First-principles data

Within r²SCAN, monoclinic ordered Ta0.75Nb0.25C (C2/m, #12) (+3% biaxial strain in the (001) plane) is found to have a volume of 11.7 Å³ per atom.
monoclinic TaCu (C2/m, #12) (-0.5% uniaxial strain along [100]) was studied in PBEsol, where its volume equals 15.0 Å³ per atom.
Within PBE, monoclinic HfO2 (P21/c) is found to have a volume of 11.6 Å³ per atom. Measurements on it find a volume of 11.53 Å³/atom (diffraction).
Ga2SbCl (P-6m2) was studied in rev-vdW-DF2, where its volume equals 28.6 Å³ per atom.